First-principles data

Task: estimate the DFT-PBEsol result for HfTi3Si4 [Pmmm] (+4.5% biaxial strain in the (010) plane, other dimensions held) (remark: doubtful: the k-mesh, or the interpolation on it, may be too coarse).
Answer: density of states N(E) averaged over approximately E$_F$ ± 0.2 eV 0.583 states/eV per atom

Task: estimate the WC result for FePd3 [Pmmm] (on the lattice of FeCo3).
Answer: density of states N(E) averaged over approximately E$_F$ ± 0.2 eV 0.787 states/eV per atom, average Fermi velocity 4.054 10⁵ m/s, spin polarization near E$_F$ -1.13 % and largest single-site spin moment (m$_{max}$) 2.715 Bohr magnetons
When unstrained FePd3 (Cu3Au type, Pm-3m) is measured, the ordered moment is 2.86 μB (for Fe).

Task: estimate the DFT-PBEsol result for β-NNb$_2$.
Answer: ΔE$_f$ -1.10 eV per atom
In experiments on it, the formation enthalpy is -255.6 kJ/mol (298.15 K, combustion bomb calorimetry).

Q: What does MACE-MPA-0 (machine-learned potential) give for Al$_5$CuRu$_4$ [#187]?
A: The volume per atom is 13.9 A^3/atom.

Q: What does DFT-PBEsol give for AsGaInSb [#8]?
A: The volume per atom is 28.5 A^3/atom.

Q: What does HSE06@PBE give for SSeSn [#164] ((0001) in-plane biaxial strain of +0.5%)?
A: The calculated electronic band gap is 1.41 eV.
Experimentally, SSeSn (alloy, P-3m1) has a band gap of 1.59 eV (nanostructure, diffuse reflectance).

Task: estimate the AM05 result for awaruite (FeNi$_3$) ((001) in-plane biaxial strain of +1.2%).
Answer: net magnetization 1.18 Bohr magnetons per atom
In experiments on unstrained FeNi3 (Pm-3m), the saturation moment per atom is 1.183 μB (magnetic induction).

Task: estimate the DFT-PBE result for Cd$_5$Se$_2$Te$_3$ [#8].
Answer: volume per atom 33.5 A^3/atom

Q: What does PBE+D3(BJ) give for AgBiO$_2$ [#166] ((0001) in-plane biaxial strain of +1%)?
A: The strain energy E$_s$ is 1.179 meV atom⁻¹ and the average in-plane stress (tensile positive) is 1.001 GPa.

Q: What does GFN1-xTB (tight binding) give for CSi$_3$ [#156]?
A: The Hill-averaged shear modulus G$_H$ is 62.67 GPa, the isotropic Young's modulus in the Voigt–Reuss–Hill (VRH) scheme is 159.1 GPa, the elastic tensor component C$_{11}$ is 190.0 GPa, the elastic tensor component C$_{12}$ is 60.35 GPa, the elastic tensor component C$_{13}$ is 68.01 GPa and the elastic tensor component C$_{33}$ is 281.0 GPa.

Task: estimate the DFT-PBEsol result for Cd$_2$MgS$_4$Zn [#156].
Answer: elastic-constant Debye temperature T$_D$ 259.9 K

Task: estimate the DFT-PBE result for Er6Fe16Si7 [Fm-3m].
Answer: unit-cell edge length a 11.71 Å

Q: What does PET-OMat-S (machine-learned potential) give for ZnSbS [Pnma]?
A: The bulk modulus is 31 GPa.

Task: estimate the PBE+D3(BJ) result for hexagonal Re1 S4 W1 [#187].
Answer: density 8.025 g cm⁻³, mean nearest-neighbour (NN) spacing 2.402 Å, unit-cell edge length a 3.153 Å, c-axis lattice parameter 11.98 Å and mean distance between the rhenium site and the 6 closest atoms 2.395 Å

Task: estimate the PET-OMAD-S (machine-learned potential) result for GeSi [#51] ((100) in-plane biaxial strain of -2%).
Answer: lowest Γ-point phonon frequency excluding acoustic modes (imaginary reported as negative) 86.97 cm⁻¹

Task: estimate the PET-OMAD-S (machine-learned potential) result for InBAl2Sb4 [Pmm2] (remark: without LO-TO splitting).
Answer: highest phonon wavenumber at q = 0 (without LO–TO splitting) 511 cm⁻¹

Task: estimate the HSE06@PBE result for GaN [#194] (relaxed from P63/mmc).
Answer: calculated electronic band gap 2.19 eV
Measurements on GaN (hexagonal) find a band gap of 3.51 eV (direct, extrapolated to 0 K).

Q: What does DFT (LDA) give for NbO$_6$Sr$_2$Ti [#123] ((100) in-plane biaxial strain of +3%)?
A: The density of states N(E) averaged over approximately E$_F$ ± 0.2 eV is 0.197 states/eV per atom, the strain energy E$_s$ is 26.81 meV atom⁻¹ and the average in-plane stress (tensile positive) is 11.34 GPa.

Task: estimate the DFT-PBEsol result for CoMn$_2$O$_3$ [#71] ((001) in-plane biaxial strain of -2.4%).
Answer: net magnetization 1.85 Bohr magnetons per atom

Task: estimate the PBE0@PBE result for monoclinic HNaO.
Answer: calculated electronic band gap 5.57 eV

Q: What does HSE06@PBE give for CdHgS2 [P3m1] (-2.4% biaxial strain in the (10-10) plane)?
A: The calculated minimum direct band gap is 1.126 eV.

Q: What does mBJ give for AlN$_3$ScY [#156]?
A: The hole effective mass m$_h$* harmonically averaged over directions is 0.504 m0.

Task: estimate the DFT-PBEsol result for KO$_6$Si$_2$Y [#121].
Answer: volume per atom 9.4 A^3/atom

Task: estimate the vdW-DF result for Bi$_2$GeSeTe$_3$ [#160].
Answer: ΔE$_f$ -0.26 eV per atom